crystal, symmetry, case, experiment, method, remark, result
ZnGeO3, No. 38, -, -, PBE0+SOC, without LO-TO splitting, top optical phonon 864 cm-1
sodium barium phosphide (Na4BaP2), No. 166, -, -, GW (G₀W₀@PBEsol), -, calculated smallest direct gap 1.592 eV
LuSbO4, No. 88, -, -, HISS, doubtful: the cell is unstable against strain in DFT, shear modulus (Hill average) 50.69 GPa; Young's modulus (Hill average) 137.6 GPa; elastic constant C11 308.7 GPa; elastic constant C12 137.0 GPa; elastic constant C13 81.78 GPa; elastic constant C33 248.3 GPa
InGaSTe, No. 1, -, -, HSE06+D3, -, highest zone-centre vibration of the computed cell 308.7 cm⁻¹
NaCaYF6, P3, -, -, DFT-PBEsol, -, elastic constant C33 152.7 GPa; elastic constant C44 48.07 GPa; Poisson's ratio (Hill average) 0.272; longitudinal speed of sound in a polycrystal 5.983 km/s; transverse speed of sound in a polycrystal 3.346 km/s; elastic Debye temperature 483.8 K
SnSiC, No. 8, -, -, DFT-PBEsol, -, volume 17 Å³/atom
V3PtS3Se5, No. 156, -, -, rVV10, -, energy of formation -0.6 eV/atom
RhPtZnGa, Pmmm, -, -, BLYP, -, volume 15 Å³/atom
La2SeF2Cl2, No. 166, under uniaxial strain of +2.4% in the [1-100] direction, -, HSE06+D3(BJ), -, calculated band gap 3.6 eV
Hf2Ru6B, Fm-3m, on the lattice of Nb2Ru6B, -, DFT (r2SCAN), -, phonon-limited resistivity at 300 K 34 μΩ cm
SnPtSSe3, No. 156, -, -, DFT (LDA), doubtful: it relaxed to a cell whose proportions differ from the given one's by over 8%, energy of formation -0.4 eV/atom
Ca-Ag compound CaAg2, No. 74, (010) plane strained biaxially by +1.5%, unstrained CaAg2 (Imma): volume 23.05 Å³/atom (diffraction), DFT (r2SCAN), -, volume 23 Å³/atom